crystal & symmetry & theory & remark & volume [Å³/atom] & observed \\
\hline
AlCuNi & P3m1 & EAM (force field) & doubtful: it relaxed to a cell whose proportions differ from the given one's by over 8% & 13.1 & - \\
FeNiRbAs2 & I-4m2 & SevenNet-0 (machine-learned potential) & - & 21.0 & - \\
Ni3Al4 & C2/m & EAM (force field) & - & 13.9 & - \\
Hf4CN3 & C2/m & SevenNet-0 (machine-learned potential) & - & 11.9 & - \\
CoRu3 & C2/m & DFT-PBEsol & - & 12.5 & - \\
NiMnTe2 & P-3m1 & DFT-PBEsol & - & 18.9 & - \\
MoWSe3S & P3m1 & GFN1-xTB (tight binding) & - & 18.7 & - \\
Zn3Cd2MgO6 & Cm & DFT-PBE & - & 13.7 & - \\
WC-type zirconium monotelluride & - & RPBE & - & 24.6 & volume = 23.68 Å³/atom (diffraction) \\
Ti3ZrGe4Si4 & C222 & PET-OMat-S (machine-learned potential) & - & 15.8 & - \\
InGaSe2 & R3m & PET-MAD-S 1.6+D3(BJ) (machine-learned potential) & - & 26.7 & - \\
Ge2SiN4 & P21/m & DFT-PBEsol & - & 11.9 & - \\
GaIn2Al3N6 & P1 & DFT-PBE & - & 12.4 & - \\
SrBaF4 & P4/mmm & DFT (LDA) & - & 16.8 & - \\
In2AsSb & P-4m2 & PET-OMAD-S+D3(BJ) (machine-learned potential) & - & 30.3 & - \\
InAlK2Te4 & I-42m & PBEsol+D3(BJ) & - & 29.8 & - \\